When ordered inverse spinel O₄TiZn₂ is calculated with DFT-HSE06, the calculated energy gap is 4.18 eV. In experiments on O4TiZn2 (cubic inverse spinel, Fd-3m), the optical gap is 3.56 eV (direct Tauc plot, phase assigned within multiphase powder, diffuse reflectance Tauc plot).
We ran DFT-HSE06 on orthorhombic calcium lead selenide Ca₃PbSe₄ (Pmmm) and found that its calculated energy gap is 2.41 eV.
When olivine Fe₂Se₄Si is calculated with DFT-HSE06, the calculated energy gap is 1.84 eV. As measured, Fe2Se4Si (Pnma) has a band gap of 0.66 eV (olivine-type orthorhombic, diffuse reflectance spectroscopy).
When ringwoodite (Mg₂O₄Si) is calculated with DD-r2SCANH, the calculated energy gap is 9.19 eV. In the lab, Mg2O4Si (forsterite, Pnma) shows an optical gap of 7.5 eV (single crystal, onset of absorption, possibly excitonic, band gap may be higher, optical transmission).
We ran DFT-r2SCAN on cubic Sc-Zn-Ga compound Sc₄Zn₃Ga (Im3̄m) and found that its calculated energy gap is 0.00 eV.
We ran DD-r2SCANH with spin-orbit coupling on Zn4TeSe3 (P-43m) and found that its calculated energy gap is 2.28 eV.
When monoclinic InS₄Sb (P2/m) is calculated with DFT-HSE06, the calculated energy gap is 0.98 eV.
We ran DFT-HSE06 on Al2Te2Se (Cc) and found that its calculated energy gap is 2.88 eV.
When tetragonal Al₂AsCuSe₂ (I4̄m2) is calculated with DFT-HSE06, the calculated energy gap is 1.83 eV.
When tetragonal copper aluminum telluride CuAl₅Te₈ (P4̄2m) is calculated with DD-r2SCANH with spin-orbit coupling, the calculated energy gap is 1.82 eV.
When Sr2SnO4 (P42/ncm) is calculated with an optimally tuned hybrid with spin-orbit coupling, the calculated energy gap is 5.45 eV. When Sr2SnO4 (Cmce) is measured, the optical gap is 4.6 eV (roughly, at an unstated temperature, by optical absorption).
When trigonal O₂SeY₂ (P3̄m1) is calculated with DFT-r2SCAN, the calculated energy gap is 2.59 eV.
We ran DD-r2SCANH with spin-orbit coupling on KBi5S8 (Cm) and found that its calculated energy gap is 1.18 eV.
We ran DFT-HSE06 on Ca3Al3N5 (P-1) and found that its calculated energy gap is 3.85 eV.
We ran DFT-HSE06 on monoclinic potassium neodymium palladium oxide KNdPdO₃ (C2/m) (remark: 4f levels left out) and found that its calculated energy gap is 2.31 eV.
We ran DFT-HSE06 on β-CdP2 (P43212) and found that its calculated energy gap is 2.14 eV. Experiment gives CdP2 (P43212) a band gap of 2.02 eV (single crystal, 293 K).
When Na4GaAl2Ge3O12Br (Cc) is calculated with DFT-HSE06, the calculated energy gap is 5.27 eV.
When monoclinic copper palladium sulfide CuPdS₂ (C2/m) is calculated with DFT-HSE06, the calculated energy gap is 0.00 eV.
When rhombohedral ordered SrZr₀.₂Ti₀.₈O₃ (R3̄m) is calculated with DFT-HSE06, the calculated energy gap is 3.54 eV. When SrZr0.2Ti0.8O3 (alloy, Pm-3m) is measured, the band gap is 3.19 eV (nanostructure, UV-visible absorption onset).
When monoclinic indium hafnium sulfide In₂HfS₃ (P2₁/m) is calculated with DFT-HSE06, the calculated energy gap is 0.25 eV.
When cubic lanthanum indium oxide La₃In₅O₁₂ (Ia3̄d) is calculated with DFT-HSE06, the calculated energy gap is 3.71 eV.
When β-B₄BaO₇ is calculated with DFT-HSE06, the calculated energy gap is 8.39 eV.
We ran DFT-r2SCAN on tetragonal Ca-La-Bi compound CaLa₂Bi₂ (P4/mbm) and found that its calculated energy gap is 0.00 eV.
When monoclinic O₅SbTa (C2/c) (start: r²SCAN) is calculated with GW (G0W0@r2SCAN), the calculated energy gap is 4.85 eV.